- KTe2Y in R-3m: LAK formation energy from the elements -1.57 eV per atom
- B3 zinc(II) oxide: GGA-PBE calculated energy gap 0.63 eV; vs measured: band gap = 3.27 eV (zinc blende)
- AlTa in P4/mmm: GGA-PBEsol stiffness matrix element C44 114.7 GPa
- CHfN2Ti2 in I4/mmm: GGA-PBEsol bulk elastic modulus 276 GPa
- iron pyrite (FeS2): GGA-PBE V/N 13.2 Å3/atom; vs measured: volume = 13.25 Å³/atom (295 K, diffraction)
- CHfNTi in P4/mmm: SevenNet-0 (machine-learned potential) (remark: without LO-TO splitting) highest optical phonon frequency at Γ 602 1/cm
- Al3NP2 in Cmc21: GGA-PBEsol directionally averaged hole effective mass (harmonic mean) 0.600 m_0, G_Hill 56.61 GPa, E_VRH 145.8 GPa, highest phonon frequency at q = 0 for the cell used in the calculation 630.2 1/cm, mixing enthalpy with respect to P63mc AlN and P63mc AlP 95.31 meV/atom, polycrystalline Poisson's ratio ν (Hill average) 0.288
- RbYS2 in R-3m, -2% biaxial strain in the (0001) plane: PET-OMat-S (machine-learned potential) strain energy 6.618 meV/atom, avg. in-plane stress (+ = tension) -1.964 GPa